[PBE0@PBE] α-GeSe in Pnma: theoretical band gap = 1.87 eV [expt.: band gap 1.2 eV (optical)]
[HSE06@PBE] lonsdaleite (carbon) in P63/mmc, #194, (10-11) face, H-passivated thin film, t = 16.4 Å: theoretical direct gap E_g,dir = 2.777 eV [expt.: bulk C (diamond, Fd-3m): smallest direct gap 7.4 eV (298 K)]
[GGA-PBEsol] (001)-oriented Fe3Ni2 surface in Immm, #71, 19.7 Å thin film: avg. NN distance r_NN = 2.413 Å, slab thickness d between the centres of the outermost atoms = 18.30 Å, shortest interatomic distance = 2.377 Å
[LDA] geikielite (magnesium titanate) in R-3, #148 (remark: doubtful: it includes the strain energy of another functional's geometry): enthalpy of formation = -3.34 eV atom⁻¹ [expt.: formation enthalpy -1572.6 kJ/mol (geikielite, 298.15 K)]
[PBE0@PBE] yttrium nitride, (001) slab, roughly 15 angstroms thick: theoretical band gap = 1.85 eV
[PET-OMat-S (machine-learned potential)] copper thiophosphate in Pmn21, #31, neutral missing Cu atom (site 1 of 2), pure-element reservoirs, 32-atom supercell: formation energy = 0.16 eV
[GGA-PBEsol] (11-20)-oriented In3NiPd surface in P3m1, #156, 6.7 Å thin film: density of states within about 0.2 eV of the Fermi energy = 0.479 states/eV per atom
[HSE] (100)-oriented AsIn3P2 surface in I-4m2, #119, 8.5 Å thin film: theoretical band gap = 1.70 eV
[AM05] gray tin (tin), (111) face, H-passivated thin film, t = 11.5 Å: valence band maximum below the vacuum level = 4.48 eV
[GGA-PBEsol] Si3C2Ge in I-4m2, (100) surface, 4.9 Å film: work function = 5.01 eV
[PET-OMat-S (machine-learned potential)] C3Hf4N in R-3m, #166: enthalpy of formation = -1.26 eV atom⁻¹
[GGA-PBE] (001)-oriented tantalum disilicide surface in I4/mmm, #139, 4.1 Å thin film: density of states within about 0.2 eV of the Fermi energy = 0.787 states/eV per atom
[PET-OMAD-S (machine-learned potential)] (110)-oriented CsCl-type OsTi surface, 13.0 Å thin film: surface energy γ = 2.90 J m⁻²
[EAM (force field)] CoFeNi2 in Pmmm, #47: bulk modulus = 163 GPa
[optB88-vdW] Zr2AlN in P63/mmc, neutral Al vacancy, 32-atom cell, from the pure elements (remark: doubtful: it includes the strain energy of another functional's geometry): formation energy = 3.00 eV
[GGA-PBE] (11-20)-oriented anti-CdI2-type dititanium oxide surface, 4.4 Å thin film (remark: doubtful: it includes the strain energy of another functional's geometry): surface energy γ = 2.25 J m⁻²
[GGA-PBE] ilmenite-type sodium niobate in R-3, #148, neutral missing Na atom, 40-atom host supercell: total spin moment m_s of the cell = 1 Bohr magnetons, highest spin magnetic moment among all atomic sites = 0.095 Bohr magnetons
[SevenNet-l3i5 (machine-learned potential)] Mo4TeSeS6, sheet: enthalpy of formation = -0.77 eV atom⁻¹
[r²SCAN] CaCl6Mg2, two-dimensional structure: lattice constant a = 3.764 Å, unit-cell edge length b = 19.73 Å, avg. NN distance r_NN = 2.525 Å, distance between the outermost atomic planes = 2.855 Å, average distance from Ca to its 6 nearest neighbors = 2.717 Å
[GGA-PBE] (110)-oriented Au4Ti surface in I4/m, #87, 13.6 Å thin film: density of states within about 0.2 eV of the Fermi energy = 0.505 states/eV per atom
[GGA-PBE] jadeite (AlNaO6Si2) in C2/c, #15, neutral missing Al atom, 40-atom host supercell: theoretical largest E_g near the Fermi energy = 5.107 eV, theoretical occupied-unoccupied gap = 0.000 eV
[LDA] (001)-oriented C49 titanium disilicide surface in Cmcm, #63, 7.1 Å thin film: avg. NN distance r_NN = 2.433 Å, slab thickness d between the centres of the outermost atoms = 5.483 Å, shortest interatomic distance = 2.347 Å
[LDA] (11-20)-oriented CGe2Si surface in R3m, #160, 8.8 Å thin film: density of states within about 0.2 eV of the Fermi energy = 0.319 states/eV per atom
[LDA] (100)-oriented ordered Cd0.2Zn0.8Se surface in I-4m2, #119, 8.2 Å thin film: valence band maximum below the vacuum level = 5.85 eV